First-principles data

In2GaAlO6 (P-6m2), +0.8% uniaxial strain along [0001]
functional: PBEsol
lattice constant a: 3.285 Å
c-axis lattice parameter: 12.08 Å
D_calc: 6.211 g/cc
mean NN distance: 1.969 Å
minimum first-shell distance around Ga: 1.897 Å
longest center-to-vertex distance in the Ga coordination polyhedron: 1.985 Å

Cu2InGaO4 (P-3m1)
functional: PBE
remark: without LO-TO splitting
highest Γ-point phonon frequency: 691 1/cm

Sc4GaAl2N7 (#160)
functional: PBE
formation energy: -1.4 eV/atom

yttrium trihydride (#221)
functional: PBE
volume: 19 Å³/atom
observed: YH3 (P-3c1): volume 9.57 Å³/atom (diffraction)

wolframite nickel tungstate, uniaxial strain ε = +3% along [100]
functional: r2SCAN
remark: not the ground state
maximum site-projected spin moment: 1.653 Bohr magnetons
E_strain: 4.859 meV atom⁻¹
σ (uniaxial, tension positive): 4.951 GPa
observed: NiWO4 (P2/c): ordered moment 2.25 μB (for Ni, by neutron diffraction, on a single crystal)

tantalum pentoxide (#59)
functional: PBE0@PBE
calculated Eg^dir: 5.203 eV
observed: Ta2O5 (Amm2): band gap 4.0 eV (powder, diffuse reflectance)

sulvanite-type copper tantalum selenide
functional: PBE
remark: without LO-TO splitting
highest Γ-point phonon frequency: 270 1/cm

BiSb3Te6, sheet
functional: revPBE
conduction band minimum below the vacuum level: 3.9 eV